Task: estimate the HSE06 result for La2ScAlO6 (space group #187).
Answer: calculated direct gap Eg,dir 4.975 eV

Q: What does PBEsol give for Ru3Cu (space group #187)?
A: The lowest ω_opt(Γ) (< 0 if imaginary) is 104.0 cm^-1.

Q: What does HSE03 give for Pb2HfRuO6 (space group #87)?
A: The highest spin moment of any atom is 1.474 Bohr magnetons.

Q: What does r2SCAN give for δ-NbN?
A: The volume is 11 A^3/atom.
In experiments on it, the volume is 10.52 Å³/atom (diffraction).

Q: What does LDA give for HfNb2C3 (space group #12) (C2/m ordering, 39% unlike pairs) (remark: doubtful: it includes the strain energy of another functional's geometry)?
A: The formation energy is -0.8 eV/atom.

Q: What does MACE-MPA-0 (machine-learned potential) give for BaSnO2Se (space group #123)?
A: The volume is 21 A^3/atom.

Task: estimate the PBEsol result for TaNb5N6 (space group #25).
Answer: formation energy -1.4 eV/atom

Q: What does r2SCAN give for a sheet of In3GaSe3S (+1.5% biaxial strain in its plane) (remark: doubtful)?
A: The orientationally averaged effective hole mass (harmonic average) is 2.754 m_0.